DFT results

Sr₆BiAs₂I₃ [#12] by r2SCAN+rVV10 => quadrupole coupling size (As) 28.3 MHz, highest NQR line (As) 14.2 MHz
C₆HCl₆N [#57] by r2SCAN+rVV10 => volume 17.3 Å³/atom [measured: volume = 18.48 Å³/atom (293 K, diffraction)]
Sc₄MgRu₃ [#123] by DFT-r2SCAN => formation energy -0.47 eV/atom
Ag₅CdCl₁₂ [#2] by r2SCAN+rVV10 => energy above hull 16 meV/atom, cohesive energy 2.53 eV/atom, density 4.12 g/cm³